Simulation summary

We ran PBEsol on half-Heusler TiNiSn and found that its bulk elastic modulus is 138 GPa. Experiment gives it a bulk modulus of 124.9 GPa. We ran PBEsol on Ba2SrO3 [P-3m1] and found that its bulk elastic modulus is 82 GPa. When ordered ZnSe0.4Te0.6 [R3m] is calculated with MACE-MPA-0+D3(BJ) (machine-learned potential), the bulk elastic modulus is 53 GPa. We ran MACE-MPA-0 (machine-learned potential) on MgY3S [Pm-3m] and found that its bulk elastic modulus is 60 GPa. We ran PET-OMat-S (machine-learned potential) on Hf2FeRh [P4/mmm] and found that its bulk elastic modulus is 167 GPa. We ran PET-OMat-S (machine-learned potential) on Ti2ZrVGe2 [P-4m2] and found that its bulk elastic modulus is 122 GPa. When MgAuZn2 [I-4m2] is calculated with PBEsol, the bulk elastic modulus is 93 GPa. We ran MACE-MPA-0 (machine-learned potential) on ZrTiNSe [P-6m2] and found that its bulk elastic modulus is 143 GPa.